Calculated properties

* Ba3MgSe4 [Pm-3m]: PBEsol atomic volume 32.4 Å3/atom
* SrPdSb [P63/mmc]: optB88-vdW atomic volume 27.5 Å3/atom
* zirconium(IV) nitride [Fd-3m]: PET-OMat-S (machine-learned potential) atomic volume 13.7 Å3/atom [lab value: Zr3N4 (I-43d): volume 10.94 Å³/atom (diffraction)]
* Zr2NbAg [P4/mmm]: PBEsol atomic volume 19.5 Å3/atom
* AgGaCl3Br [P1]: r2SCAN atomic volume 30.0 Å3/atom
* SrAgIn [Imm2], (001) in-plane biaxial strain of -0.75%: r2SCAN atomic volume 27.3 Å3/atom
* In3PSb2 [P3m1]: LDA atomic volume 30.7 Å3/atom
* Hg4SSeTe2 [P-42m]: r2SCAN atomic volume 31.5 Å3/atom
* LiMgPtAs [F-43m]: TM atomic volume 15.0 Å3/atom
* SrAg2Se2 [I4/mmm]: PBEsol atomic volume 22.6 Å3/atom
* Ti4AlC2Se [P-6m2]: PBEsol atomic volume 13.4 Å3/atom
* WNb2Al [P4/mmm]: r2SCAN+SOC atomic volume 16.9 Å3/atom
* MgLaAuZn [Imm2]: PBEsol atomic volume 21.7 Å3/atom
* Al4Ga2Sb5As [R3]: LDA atomic volume 27.0 Å3/atom
* La6LuScO2 [Fm-3m], (001) in-plane biaxial strain of -1%: PBEsol atomic volume 25.5 Å3/atom
* Y4ScAlN6 [C2/m]: PET-OMat-S+D3(BJ) (machine-learned potential) atomic volume 13.0 Å3/atom
* Zr3AuN [Pm-3m]: r2SCAN atomic volume 17.6 Å3/atom
* NiIn2 [Fm-3m], -1% biaxial strain in the (001) plane: WC atomic volume 19.1 Å3/atom
* Sc4AsSe3 [Cmmm], (001) in-plane biaxial strain of +2%: HSE06 atomic volume 20.8 Å3/atom
* 15R-zinc sulphide: Stillinger-Weber (force field) atomic volume 19.8 Å3/atom [lab value: volume 19.85 Å³/atom (15-layer polytype, diffraction)]
* ZnCuSn2P3Sb [P1]: PET-OMAD-S (machine-learned potential) atomic volume 23.2 Å3/atom
* W2IrRu [Cmmm]: PBEsol atomic volume 14.7 Å3/atom
* Li3Tl [Fm-3m], at 1.5 GPa: PBEsol atomic volume 17.0 Å3/atom [lab value: Li3Tl (Fm-3m) at ambient pressure: volume 18.55 Å³/atom (diffraction)]
* SrCu4P2 [R-3m]: r2SCAN+SOC atomic volume 15.6 Å3/atom
* WMoS3Se [P3m1], at p = 2 GPa: rev-vdW-DF2 atomic volume 17.9 Å3/atom
* HfTiMoZn [F-43m]: HSE06 atomic volume 16.9 Å3/atom
* La2NiC2 [I4/mmm]: HSE12 atomic volume 18.7 Å3/atom
* CaZnSi [P4/nmm]: r2SCAN atomic volume 20.4 Å3/atom
* BaRaPd2O6 [P3m1]: PBEsol0 atomic volume 14.9 Å3/atom
* V4Au3 [P6/mmm]: PET-OMat-S (machine-learned potential) atomic volume 16.3 Å3/atom
* TaNb2Cr2Mo [Cmmm], (010) in-plane biaxial strain of -1.2%: TM atomic volume 15.1 Å3/atom
* Pb4SeS2Te [C2/m]: PET-MAD-S 1.6 (machine-learned potential) atomic volume 29.4 Å3/atom